Computed values

| Formula | Symmetry | System | Method | Remark | Result | expt. |
|---|---|---|---|---|---|---|
| SbSe | P-3m1, No. 164 | - | r2SCAN+rVV10 | - | volume per atom 27.9 Å³ per atom | - |
| BeCuAs | R-3m, No. 166 | - | DFT (r2SCAN) | - | E_form -0.04 eV atom⁻¹ | - |
| HfTiVN3 | P3m1, No. 156 | - | HISS | - | volume per atom 10.1 Å³ per atom | - |
| anatase titanium dioxide | I41/amd, No. 141 | uniaxially strained by +0.75% along [100] | DFT (r2SCAN) | without LO-TO splitting | top zone-centre optical mode 629 cm-1 | unstrained TiO2 (anatase, I41/amd): highest zone-centre phonon = 639 cm⁻¹ (powder, Raman) |
| Sc2InY2N5 | I4mm, No. 107 | - | DFT (PBEsol) | without LO-TO splitting | top zone-centre optical mode 627 cm-1 | - |
| Cd3HgTe4 | Pm | - | SevenNet-l3i5 (machine-learned potential) | - | E_form -0.39 eV atom⁻¹ | - |
| YTiAl | P4/nmm, No. 129 | keeping the YHfAl lattice | DFT (r2SCAN) | - | electrical resistivity at 300 K 98.2 μΩ cm | - |
| KCuTe | Cmcm, No. 63 | - | HSE03 | doubtful: it relaxed to a cell whose proportions differ from the given one's by over 8% | theoretical bandgap energy 2.49 eV | - |
| VRh2 | Cmcm, No. 63 | - | hybrid DFT (HSE06) | - | volume per atom 13.3 Å³ per atom | - |
| ordered Cd0.2Mg0.8O | I-4m2, No. 119 | - | r2SCAN0 | - | volume per atom 12.4 Å³ per atom | - |
| zirconium tungstate (ZrW2O8) | P-3m1, No. 164 | - | HSE06+BSE | - | lowest direct exciton binding energy 1.411 eV; excitation energy of the lowest-lying bright excitonic state 3.812 eV; refractive index at 589 nm including excitonic effects 1.990 | - |
| TiTaMnNi | F-43m, No. 216 | (001)-plane biaxial strain: +0.5% | DFT (PBEsol) | - | volume per atom 13.5 Å³ per atom | - |
| AuLi2PSe4 | I-42m | - | MACE-MPA-0 (machine-learned potential) | - | volume per atom 24.0 Å³ per atom | - |
| rhombohedral KNbO3 | R3m | +1.5% uniaxial strain along [1-100] | PET-OMat-S (machine-learned potential) | - | volume per atom 13.8 Å³ per atom | unstrained KNbO3 (P4mm): volume = 12.98 Å³/atom (diffraction) |
| Ga5PAs4 | I-4 | - | DFT (LDA) | - | electron band mass 0.04 m_0 | - |
| Al2NP | Pmc21, No. 26 | - | DFT (r2SCAN) | - | a-axis lattice constant 3.467 Å; b 6.041 Å; cell length c 5.618 Å; density ρ 2.793 g/cm^3; mean nearest-neighbor separation 2.025 Å; smallest first-neighbour distance of nitrogen 1.910 Å | - |